DFT results

Calculations on TaIrB2 (Pnma) with PBE yield a V/N of 11 Å³/atom.
With r2SCAN, we obtain for Ga2Hf2Os5Ta (R-3m, No. 166) a V/N of 16 Å³/atom.
With HSE06, we obtain for CrLiO4P (Pnma, No. 62) a V/N of 11 Å³/atom.
With r2SCAN, we obtain for Au3Na5O2 (P4/mmm, No. 123) a V/N of 18 Å³/atom.
Calculations on F2Pd (I41/amd, No. 141) with HSE06 yield a V/N of 15 Å³/atom. Experimentally, F2Pd (P42/mnm) has a volume of 13.64 Å³/atom (diffraction).
With HSE06, we obtain for N2STh2 (P-3m1, No. 164) a V/N of 19 Å³/atom.
Calculations on CsCuHfS3 (Cmcm, No. 63) with PBE yield a V/N of 24 Å³/atom.
With r²SCAN+U, we obtain for F6MoNb (Fm-3m, No. 225) a V/N of 18 Å³/atom.